Calculated properties

Ta3NbP4 in Pmmm
functional: PBEsol
DOS within ~0.2 eV of E_F: 0.620 states/eV per atom

Mg4TeSeS2 in Cm
functional: revPBE
arithmetic mean of the Voigt and Reuss shear moduli: 15.36 GPa
Young's modulus (Voigt–Reuss–Hill average): 41.03 GPa
Voigt-Reuss-Hill Poisson ratio ν_VRH: 0.336
polycrystalline longitudinal sound velocity: 4.754 km s⁻¹
transverse wave speed c_T in a polycrystalline solid: 2.364 km s⁻¹

Si2CGe in P-4m2
functional: LDA
ΔH_f: 0.30 eV/atom

orthorhombic NiGe
functional: RPBE
remark: doubtful: it includes the strain energy of another functional's geometry
ΔH_f: -0.25 eV/atom

Hg5S4Se in I-4m2
functional: r²SCAN
ΔH_f: -0.20 eV/atom

TaZrSi2 in Pmc2_1, at the lattice parameters of HfZrSi2
functional: PBEsol
DOS within ~0.2 eV of E_F: 0.468 states/eV per atom

B1 MgS, under 5 GPa
functional: r2SCAN+D3(BJ)-ATM
remark: without LO-TO splitting
highest optical phonon frequency at Γ: 285 cm⁻¹
expt.: MgS (Fm-3m) at ambient pressure: highest zone-centre phonon = 240 cm⁻¹ (infrared spectroscopy)

PdNi3Sn4 in Pm, under biaxial strain of +3% in the (100) plane, other dimensions fixed
functional: LDA
DOS within ~0.2 eV of E_F: 0.316 states/eV per atom
mean in-plane normal stress in the tension-positive convention: 6.566 GPa

HfO2 in Pca2_1, (001) in-plane biaxial strain of +0.75%
functional: PET-OMAD-S (machine-learned potential)
elastic strain energy: 1.785 meV per atom
mean in-plane normal stress in the tension-positive convention: 3.446 GPa

In5GaSbPAs4 in Pm
functional: PBE
ΔH_f: -0.20 eV/atom

layered LiNiO2 in R-3m
functional: PBE
DOS within ~0.2 eV of E_F: 0.586 states/eV per atom
⟨v_F⟩: 1.644 10⁵ m/s
spin polarization P close to the Fermi level: 99.99 %
largest local magnetic moment (spin contribution): 0.761 Bohr magnetons

TiReS2Se2 in P-6m2, (0001) in-plane biaxial strain of -2.25%
functional: PBE
DOS within ~0.2 eV of E_F: 0.825 states/eV per atom